DFT results

HSEsol predicts that PbMoF6 (I4/m) has a largest atomic spin magnetic moment of 1.273 μ_B.
DD-r2SCANH gives TeO2 (C2/c) (+4.5% shear strain between [100] and [010]) a computed E$_g$ (direct) of 5.572 eV. In the lab, unstrained TeO2 (alpha-TeO2 (paratellurite), P41212) shows a smallest direct gap of 3.79 eV (powder, diffuse reflectance spectroscopy).
HSE06+D3(BJ) predicts that monoclinic S$_4$SeTe$_3$W$_4$ (Cm) (under uniaxial strain of -0.8% in the [010] direction) has a computed bandgap of 0.4 eV.
SCAN+rVV10 predicts that tetragonal intermetallic Nb$_5$Ru (P4/mmm) (+2% biaxial strain in (001), no Poisson relaxation) has a DOS near E$_F$ (about ±0.2 eV) of 0.779 states/eV per atom.
OFR2 gives trigonal Sr$_3$NbFe$_2$S$_9$ (strontium niobium iron sulfide) (P$\bar{3}$m1) a computed bandgap of 0.0 eV.
DFT-PBEsol predicts that trigonal N$_6$SiW$_5$ (P3m1) has an atomic volume of 11 Å³ per atom.
SevenNet-l3i5+D3(BJ) (machine-learned potential) predicts that trigonal MgCdBe$_2$S$_4$ (magnesium cadmium beryllium sulfide) (P3m1) has a lowest Γ-point phonon frequency excluding acoustic modes (imaginary reported as negative) of 29.79 cm-1.
HSE06+D3 predicts that triclinic C$_2$H$_7$N$_3$O$_2$ (P$\bar{1}$) has a computed bandgap of 5.2 eV.
DFT-HSE06 predicts that monoclinic PbCd$_2$S$_3$ (lead cadmium sulfide) (C2/c) (fixed PbCd$_2$Se$_3$ cell) has a computed E$_g$ (direct) of 2.011 eV.
DFT-PBEsol predicts that tetragonal SrPtGe$_3$ (strontium platinum germanide) (I4mm) (biaxially strained by -1.5% in the (001) plane) has a DOS near E$_F$ (about ±0.2 eV) of 0.314 states/eV per atom, a total energy per atom referenced to zero strain of 3.291 meV atom⁻¹ and a mean in-plane stress σ$_∥$ (positive = tensile) of -1.774 GPa.
MACE-MPA-0 (machine-learned potential) gives triclinic As$_2$Cd$_2$O$_7$ (P$\bar{1}$) a G$_{Hill}$ of 30.59 GPa, a VRH-averaged elastic modulus E of 82.02 GPa, a Poisson's ratio (Hill) of 0.341, a v$_L$ (polycrystal) of 5.000 km/s, a polycrystalline shear wave velocity of 2.458 km/s and a Debye temperature (elastic) of 336.9 K.
DFT-PBEsol predicts that hexagonal O$_2$Si (P6$_3$22) (remark: without LO-TO splitting) has a maximum zone-center phonon frequency (no LO-TO splitting) of 1247 cm-1. When O2Si (P42/mnm) is measured, the highest zone-centre phonon is 966.2 cm⁻¹ (Raman).
DFT-r2SCAN predicts that tetragonal Pb$_2$Lu$_2$O$_5$ (lead lutetium oxide) (P4/mmm) (fixed Ba$_2$Lu$_2$O$_5$ cell) has an elastic stiffness c44 of 22.96 GPa.
PBEsol+DMFT predicts that tetragonal Br$_5$IMoTl$_2$ (I4mm) has a largest long-lived d-shell local moment in the paramagnetic state of 1.925 μ_B, a maximum instantaneous local moment of a d shell of 2.384 μ_B and a quasiparticle mass enhancement of 2.998.
MACE-MPA-0 (machine-learned potential) gives A15 GeMo$_3$ a G$_{Hill}$ of 94.50 GPa, a VRH-averaged elastic modulus E of 253.7 GPa, an elastic stiffness c11 of 425.5 GPa, an elastic stiffness c12 of 190.1 GPa, an elastic stiffness c44 of 81.56 GPa and a Poisson's ratio (Hill) of 0.343.
DFT-HSE06 gives orthorhombic intermetallic Mn$_4$Pt$_2$CuAg (C222) a computed bandgap of 0.0 eV.